Computed values

orthorhombic AgCNS, Fe-on-Ag substitution, on 1 of 8 sublattice sites; GAM (remark: doubtful); calculated largest energy gap near the Fermi level: 1.357 eV; vs expt.: AgCNS (C2/c): band gap = 3.4 eV (powder, nanostructure, diffuse reflectance)
Eu2SiS4 (P21/m); r2SCANh; calculated largest energy gap near the Fermi level: 1.393 eV; calculated E_LUMO − E_HOMO: 1.393 eV; max. atomic spin moment ms: 6.949 μB
BaHfS3 (Cmmm), Se substituting for S (6-fold site), 1 in 18; RS-DDH; calculated largest energy gap near the Fermi level: 1.670 eV; calculated E_LUMO − E_HOMO: 1.670 eV
BaSr2MgSi2O8 (P-3m1), Cl-on-O substitution (6-fold site), on 1 of 24 sublattice sites; r2SCAN+D4; calculated largest energy gap near the Fermi level: 2.976 eV; calculated E_LUMO − E_HOMO: 1.848 eV
ZrVI6 (P-31m), neutral I vacancy, calculated in a cell of 24 atoms; B1WC (remark: not the ground state; doubtful); calculated largest energy gap near the Fermi level: 0.842 eV
WMo3S7Te (Pm); HSE06+D3(BJ); calculated largest energy gap near the Fermi level: 1.008 eV; calculated E_LUMO − E_HOMO: 1.008 eV
RbMgBi (P4/nmm), neutral Mg vacancy, calculated in a cell of 24 atoms; HSE06 hybrid DFT (remark: doubtful: the moment doesn't fit the electron count, so bands are partly filled on this k-mesh); calculated largest energy gap near the Fermi level: 0.268 eV; calculated E_LUMO − E_HOMO: 0.000 eV; net magnetic moment of the simulation cell (spin only): 1.5 μB; max. atomic spin moment ms: 0.206 μB
BaCaSn2O6 (Pmn21), neutral Ca antisite on the Ba site, calculated in a cell of 40 atoms; evGW@r2SCAN; calculated largest energy gap near the Fermi level: 3.962 eV; calculated E_LUMO − E_HOMO: 3.962 eV